First-principles data

According to DFT-PBEsol, Al2 Co8 Mo1 Ti1 [P3m1, #156] has a magnetic moment of 0.25 μB/atom. At the DFT (r2SCAN) level, MnFe11Ag4Pd2Ni2 [I4mm] shows a magnetic moment of 1.95 μB/atom. At the MS1 level, As1 Fe1 Ta1 [P-62m, #189] (remark: doubtful: it relaxed to a cell whose proportions differ from the given one's by over 8%) shows a magnetic moment of 0.62 μB/atom. According to DFT (r2SCAN), CrRh3 [Pm-3m] has a magnetic moment of 0.43 μB/atom. According to DFT (LDA), Mn3 Pb1 [Pm-3m, #221] (remark: not the ground state) has a magnetic moment of 1.35 μB/atom. At the DFT-PBEsol level, Cr1 Mn1 Pt6 [P4/mmm, #123] shows a magnetic moment of 0.84 μB/atom. At the TM level, Cd3 Cu2 Mn3 [Immm, #71] shows a magnetic moment of 1.44 μB/atom. According to hybrid DFT (HSE06), Ir1 Mn1 Zn4 [C2/m, #12] (ε_[100] = +1%, uniaxial) has a magnetic moment of 0.00 μB/atom. Experiment gives unstrained UIr (P21/c) a saturation moment per atom of 0.25 μB (2 K, magnetisation along the easy axis). According to DFT-PBEsol, UIr [P21/c] (+1.5% uniaxial strain along [010]) has a magnetic moment of 0.64 μB/atom. According to DFT (LDA), B2 Ge1 Np1 [R-3m, #166] has a magnetic moment of 0.86 μB/atom. When unstrained Fe3Ge (Fm-3m) is measured, the saturation moment per atom is 1.323 μB (saturation magnetisation). At the WC level, Fe3Ge [Fm-3m] (+1.5% uniaxial strain along [111]) shows a magnetic moment of 1.30 μB/atom. At the hybrid DFT (HSE06) level, Al1 Co1 Pt1 Rh1 [Pmmm, #47] (120° spin-spiral state) shows a magnetic moment of 0.00 μB/atom. According to DFT (r2SCAN), C7H7Cl2CuN7 [P-1] (at 3 GPa) has a magnetic moment of 0.04 μB/atom. At the DFT-PBEsol level, Fe2Pt5Ni3 [C2/m] (+2% uniaxial strain along [010]) shows a magnetic moment of 0.95 μB/atom. At the DFT-PBEsol level, Ce2 Ir3 Pd1 Si4 [P-4m2, #115] shows a magnetic moment of 0.07 μB/atom. According to MS2, Ti2VSSe5 [P3m1] has a magnetic moment of 0.12 μB/atom.